Computed values

Ta3Si5 (P4/mmm), at 15 GPa by r2SCAN → atomic volume 13.8 A^3/atom
SrZn2Ge2 (I4/mmm), +2% uniaxial strain along [100] by r2SCAN → atomic volume 20.5 A^3/atom
Ba2NiSn2O7 (No. 1) by PBE+U → atomic volume 18.7 A^3/atom
YSc2AlN4 (No. 47) by PBEsol → atomic volume 11.3 A^3/atom
rhombohedral perovskite HgTiO3 (No. 167), +2% uniaxial strain along [1-100] by PET-MAD-S 1.6 (machine-learned potential) → atomic volume 11.5 A^3/atom
Cs2CdSe2O6 (No. 166), +0.75% biaxial strain in the (10-10) plane by PET-OMat-S (machine-learned potential) → atomic volume 19.9 A^3/atom; vs measured: unstrained Cs2CdSe2O6 (R-3m): volume = 18.52 Å³/atom (298 K, diffraction)
NiAs-type TiS by PET-OMAD-S (machine-learned potential) → atomic volume 14.3 A^3/atom; vs measured: volume = 15.18 Å³/atom (diffraction)
B1 LiCl, +1% biaxial strain in the (111) plane by PBEsol → atomic volume 16.4 A^3/atom; vs measured: unstrained LiCl (Fm-3m): volume = 17.00 Å³/atom (diffraction)
SnReS2Se2 (No. 156) by PBE+D3(BJ) → atomic volume 20.9 A^3/atom
ordered NiAs0.5Sb0.5 (No. 187), +3% uniaxial strain along [11-20] by r2SCAN → atomic volume 15.8 A^3/atom
ordered Hf0.25Ti0.75O2 (No. 10) by PET-MAD-S 1.6 (machine-learned potential) → atomic volume 10.9 A^3/atom
PdCu5 (No. 12), +0.8% biaxial strain in the (010) plane by PET-OMAD-S (machine-learned potential) → atomic volume 12.1 A^3/atom
ordered AlP0.5Sb0.5 (No. 156), at 3 GPa by PET-MAD-S 1.6 (machine-learned potential) → atomic volume 23.8 A^3/atom
DyCuNiSb2 (No. 129) by PBE → atomic volume 20.2 A^3/atom
IrAsF (P3m1), at 2 GPa by rev-vdW-DF2 → atomic volume 15.9 A^3/atom
MnGa2Se4 (No. 121), -2.4% biaxial strain in the (001) plane by PBE → atomic volume 24.9 A^3/atom; vs measured: unstrained MnGa2Se4 (I-4): volume = 24.76 Å³/atom (diffraction)
rocksalt GeSe by SevenNet-0 (machine-learned potential) → atomic volume 23.2 A^3/atom; vs measured: GeSe (Pnma): volume = 22.91 Å³/atom (diffraction)
cubic PbTiO3 (Pm-3m) by CHGNet 0.3.0 (machine-learned potential) → atomic volume 12.6 A^3/atom; vs measured: PbTiO3 (P4mm): volume = 12.63 Å³/atom (diffraction)
Pb2ZrSnO6 (P4mm) by PBEsol → atomic volume 14.0 A^3/atom
Li3Fe2F7 (C2/c) by PBE+U → atomic volume 11.4 A^3/atom
Ag11CuSn4 (No. 6), -3% biaxial strain in the (001) plane by SevenNet-0 (machine-learned potential) → atomic volume 19.0 A^3/atom
WSeTe (No. 186) by PBE+D3(BJ) → atomic volume 21.8 A^3/atom
Cs3TaO8 (No. 121), -1.5% biaxial strain in the (110) plane by LDA → atomic volume 16.9 A^3/atom
Ag3In (P-6m2) by PET-MAD-S 1.6 (machine-learned potential) → atomic volume 18.9 A^3/atom; vs measured: Ag3In (Pm-3m): volume = 17.79 Å³/atom (diffraction)